DFT results

Calculations on a substitutional Sb impurity at the Ca site (SbCa) in CaTi₂O₄ (space group Cmcm, No. 63) (sublattice concentration 1/6) with HISS yield a DOS near EF (about ±0.4 eV) of 0.107 states/eV per atom.

With DFT (LDA), we obtain for a substitutional O impurity at the C site (OC) in Zr₃AlC₂ MAX phase (doped with 25% oxygen) a DOS near EF (about ±0.4 eV) of 0.391 states/eV per atom.

With DFT-r2SCAN, we obtain for a neutral Hg vacancy (site 2 of 2) in CdHg2Zn3Te6 (space group Cm) (36-atom cell) an average displacement of first-nearest-neighbor atoms away from the defect site of -0.254 Å and a largest displacement of a host atom of 0.283 Å.

Calculations on Cr6AlGe (space group Pm-3) with DFT-r2SCAN yield a lattice parameter a of 4.544 Å, a D_calc of 7.284 g/cm3, an average nearest-neighbor distance ⟨dNN⟩ of 2.330 Å and an average bond length from Al to its 12 closest atoms of 2.537 Å.

With DFT-HSE06, we obtain for a (100)-oriented ordered In₀.₂Ga₀.₈P surface (space group I4̄m2, No. 119) (t_film = 3.9 Å) an average nearest-neighbor distance ⟨dNN⟩ of 2.308 Å, a geometric slab thickness excluding atomic radii of 2.730 Å and a shortest interatomic distance of 2.279 Å.

Calculations on Bi₂Sb₂Se₃Te₃ (space group P2/m, No. 10) with rVV10 yield a B0 of 35 GPa.

Calculations on a neutral In-on-La antisite (InLa) in LaInPo₂ (space group Amm2, No. 38) (24-atom supercell, elemental reference states) with DFT-PBEsol yield a defect formation enthalpy ΔHf of 3.59 eV.

With DFT-HSE06, we obtain for a substitutional Bi impurity at the Te site (BiTe) (next to 2 Ba, 1 Ca and 3 Sr) in BaSr₂CaTe₄ (space group P2/m, No. 10) (sublattice concentration 1/16) a total magnetization of the cell of 1 μ_B.

Calculations on a substitutional Ru impurity at the In site (RuIn) in h-YInO₃ (sublattice concentration 1/6) with DFT-PBEsol yield a calculated E_gap (HOMO-LUMO) of 0.000 eV.

With DFT-r2SCAN, we obtain for the (001) surface of K2HgCl4 (space group C2/m) (20.6 Å film) an E_vac − E_VBM of 6.05 eV.

With DFT-HSE06, we obtain for a (001)-oriented CsZnBr₃ surface (space group C2/m, No. 12) (t_film = 11.6 Å) an EA of 1.96 eV.

Calculations on the (110) surface of Nb3Au2 (space group I4/mmm) (7.2 Å film) with vdW-DF2 yield a DOS near EF (about ±0.2 eV) of 0.844 states/eV per atom.

With vdW-DF2, we obtain for Pt₂B (space group P6₃/mmc, No. 194) a DOS near EF (about ±0.4 eV) of 0.537 states/eV per atom.

Calculations on the (001) surface of YFeF6 (space group Fm-3m) (8.2 Å film) with DFT-r2SCAN yield an EA of 6.01 eV.

With MS-B86bl, we obtain for NiPdAl₂ (space group P2₁, No. 4) a calculated band gap of 0.00 eV.

With HSE12s, we obtain for V₂MoB₄ (space group Immm, No. 71) a calculated band gap of 0.00 eV.

With BEEF-vdW, we obtain for Sr₃Cu₂AgZn₃ (space group P6̄2c, No. 190) a DOS near EF (about ±0.4 eV) of 0.598 states/eV per atom.

With DFT-HSE06, we obtain for a (001)-oriented CaZnP surface (space group C2/m, No. 12) (t_film = 18.8 Å) a calculated band gap of 1.32 eV.

Calculations on Cd substituting for Al (13-fold site) in Co3CuAl4 (space group P4/mmm) (1 in 16) with MS-B86bl (remark: doubtful: it includes the strain energy of another functional's geometry) yield a substitution energy E_sub of 1.67 eV.

With DFT-r2SCAN, we obtain for a neutral La-on-Ag antisite (LaAg) in LaAg₃Zn₂ (space group P6/mmm, No. 191) (36-atom supercell, elemental reference states) a defect formation enthalpy ΔHf of 0.83 eV.

Calculations on YAu₂In (space group P6₃/mmc, No. 194) with MACE-MPA-0 (machine-learned potential) yield a cell volume per atom of 22.4 A^3/atom. Experimentally, YAu2In (Fm-3m) has a volume of 20.47 Å³/atom (diffraction).

Calculations on a (0001)-oriented Ca₂Pd₆Sn surface (space group P3̄m1, No. 164) (t_film = 17.9 Å) with DFT-HSE06 (remark: doubtful: it includes the strain energy of another functional's geometry) yield a specific surface energy of 0.82 J m-2.

Calculations on Hg₄ZnSe₄Te (space group Imm2, No. 44) with DFT-PBEsol yield a formation energy per atom of -0.25 eV atom⁻¹.

With DFT-r2SCAN, we obtain for theta-CuGa2 (space group P4/mmm) a lattice parameter a of 2.816 Å and a c-axis lattice parameter of 5.745 Å. When it is measured, a = 2.83, c = 5.84 Å (tetragonal, cell with 3 atoms).